{"formula": "Ir5Ni", "sg": "P-6m2", "xc": "vdW-DF-cx", "density of states N(E) averaged over approximately E_F ± 0.2 eV [states/eV per atom]": 1.287}
{"formula": "C2NbTi", "sg": "P4/mmm", "xc": "r²SCAN+D3(BJ)-ATM", "density of states N(E) averaged over approximately E_F ± 0.2 eV [states/eV per atom]": 0.302, "Fermi velocity averaged over the Fermi surface [10⁵ m/s]": 6.691, "isotropically averaged Drude plasma energy [eV]": 6.095, "unscreened plasma energy in the basal plane [eV]": 6.037, "Drude ħω_p (c-axis component) [eV]": 6.210, "(ρλ)_avg over directions [10⁻¹⁶ Ω m²]": 9.612}
{"formula": "CdSnTe2", "sg": "R-3m", "xc": "mBEEF", "density of states N(E) averaged over approximately E_F ± 0.2 eV [states/eV per atom]": 0.238, "Fermi velocity averaged over the Fermi surface [10⁵ m/s]": 5.686}
{"formula": "CoCuTiW", "sg": "Pmmm", "case": "+2% strain applied along the [001] axis", "xc": "DFT-HSE06", "density of states N(E) averaged over approximately E_F ± 0.2 eV [states/eV per atom]": 0.626, "Fermi velocity averaged over the Fermi surface [10⁵ m/s]": 4.782}
{"formula": "SeSi2TeZr2", "sg": "P4mm", "xc": "WC", "density of states N(E) averaged over approximately E_F ± 0.2 eV [states/eV per atom]": 0.152}
{"formula": "α-Sn", "case": "+2% biaxial strain parallel to (111), zero out-of-plane strain", "xc": "DFT-r2SCAN", "density of states N(E) averaged over approximately E_F ± 0.2 eV [states/eV per atom]": 0.050, "strain energy E_s [meV atom⁻¹]": 8.786, "mean biaxial stress (tension positive) [GPa]": 1.897}
{"formula": "GaNb5", "sg": "P2/m", "case": "+1.5% strain along [100], no Poisson relaxation", "xc": "DFT (LDA)", "density of states N(E) averaged over approximately E_F ± 0.2 eV [states/eV per atom]": 0.886}
{"formula": "C4NbTi3", "sg": "R-3m", "xc": "optB88-vdW", "density of states N(E) averaged over approximately E_F ± 0.2 eV [states/eV per atom]": 0.262}
{"formula": "Cu2Nb3", "sg": "I4/mmm", "xc": "DFT-r2SCAN", "density of states N(E) averaged over approximately E_F ± 0.2 eV [states/eV per atom]": 0.592}
{"formula": "BaLa2RuY", "sg": "P4/mmm", "xc": "HISS+SOC", "density of states N(E) averaged over approximately E_F ± 0.2 eV [states/eV per atom]": 0.784}
{"formula": "Hf2NS", "sg": "P6_3/mmc", "xc": "DFT-HSE06", "density of states N(E) averaged over approximately E_F ± 0.2 eV [states/eV per atom]": 0.345}
{"formula": "L21 AlCo2Nb", "xc": "WC", "density of states N(E) averaged over approximately E_F ± 0.2 eV [states/eV per atom]": 0.370, "Fermi velocity averaged over the Fermi surface [10⁵ m/s]": 3.015, "spin polarization near the Fermi level [%]": 48.16, "maximum site-projected spin moment [Bohr magnetons]": 0.941, "experimental value": "ordered moment 0.67 μB (for Co)"}
{"formula": "AlTeS", "sg": "Cmcm", "case": "at 4.5 GPa", "xc": "rMGGAC", "density of states N(E) averaged over approximately E_F ± 0.2 eV [states/eV per atom]": 0.183}
{"formula": "BaCa2Zn2", "sg": "Cmmm", "xc": "DFT-PBEsol", "density of states N(E) averaged over approximately E_F ± 0.2 eV [states/eV per atom]": 0.976, "arithmetic mean of the Voigt and Reuss shear moduli [GPa]": 12.90, "polycrystalline Young's modulus (Hill) [GPa]": 32.61, "Poisson's ratio from the Hill-averaged bulk and shear moduli": 0.264, "polycrystalline P-wave velocity [km s⁻¹]": 3.325, "transverse wave speed c_T in a polycrystalline solid [km s⁻¹]": 1.883}
{"formula": "Hg2MgO3", "sg": "Immm", "xc": "DFT-r2SCAN", "remark": "doubtful: it relaxed to a cell whose proportions differ from the given one's by over 8%", "density of states N(E) averaged over approximately E_F ± 0.2 eV [states/eV per atom]": 0.171}
{"formula": "CuPt", "sg": "P4mm", "xc": "DFT (LDA)", "density of states N(E) averaged over approximately E_F ± 0.2 eV [states/eV per atom]": 0.898}
{"formula": "PdAl", "sg": "Pm-3m", "case": "on the lattice of PdCu", "xc": "DFT (LDA)", "density of states N(E) averaged over approximately E_F ± 0.2 eV [states/eV per atom]": 0.294, "Fermi velocity averaged over the Fermi surface [10⁵ m/s]": 10.16, "isotropically averaged Drude plasma energy [eV]": 8.524, "(ρλ)_avg over directions [10⁻¹⁶ Ω m²]": 7.485}
{"formula": "Au3Pt", "sg": "Pm-3m", "case": "at the lattice parameters of PtPd3", "xc": "DFT-PBEsol", "density of states N(E) averaged over approximately E_F ± 0.2 eV [states/eV per atom]": 0.419, "Fermi velocity averaged over the Fermi surface [10⁵ m/s]": 7.837, "isotropically averaged Drude plasma energy [eV]": 7.624, "(ρλ)_avg over directions [10⁻¹⁶ Ω m²]": 8.087}
{"formula": "Al3NiW2", "sg": "R-3m", "case": "-4.5% strain applied along the [0001] axis", "xc": "LAK", "density of states N(E) averaged over approximately E_F ± 0.2 eV [states/eV per atom]": 0.355}
{"formula": "InO2Sc", "sg": "R-3m", "xc": "optB86b-vdW", "density of states N(E) averaged over approximately E_F ± 0.2 eV [states/eV per atom]": 0.264, "Fermi velocity averaged over the Fermi surface [10⁵ m/s]": 3.922}
{"formula": "AgAlSc2", "sg": "Cmcm", "xc": "DFT-PBEsol", "density of states N(E) averaged over approximately E_F ± 0.2 eV [states/eV per atom]": 0.740}
{"formula": "STi", "sg": "P-6m2", "case": "shear strain of +2.25% between the [1-100] and [0001] directions", "xc": "DFT-r2SCAN", "density of states N(E) averaged over approximately E_F ± 0.2 eV [states/eV per atom]": 0.164, "Fermi velocity averaged over the Fermi surface [10⁵ m/s]": 2.405, "strain energy E_s [meV atom⁻¹]": 3.379, "shear stress [GPa]": 3.239}
{"formula": "D03 Fe3Si", "case": "-1.6% strain applied along the [001] axis", "xc": "HISS", "density of states N(E) averaged over approximately E_F ± 0.2 eV [states/eV per atom]": 0.235, "spin polarization near the Fermi level [%]": -8.93, "maximum site-projected spin moment [Bohr magnetons]": 2.988, "experimental value": "unstrained Fe3Si (Fm-3m): ordered moment 1.2 μB (for Fe)"}
{"formula": "LaTi2Zn", "sg": "P4/mmm", "xc": "r²SCAN+D3(BJ)-ATM", "remark": "doubtful", "density of states N(E) averaged over approximately E_F ± 0.2 eV [states/eV per atom]": 0.759}